Calculated properties

Formula	Space group	Functional	V/N [A^3/atom]	expt.
ZnMnAl4Se8	P-4	r²SCAN+rVV10	24.2	-
rhombohedral NaScO2	R-3m, no. 166	r2SCAN	14.1	volume = 11.77 Å³/atom (diffraction)
monoclinic Li4Ni(PO4)2	P2_1/c, no. 14	r²SCAN+U	10.7	-
cubic Ba5Ir6O18	Im-3, no. 204	r2SCAN	14.5	-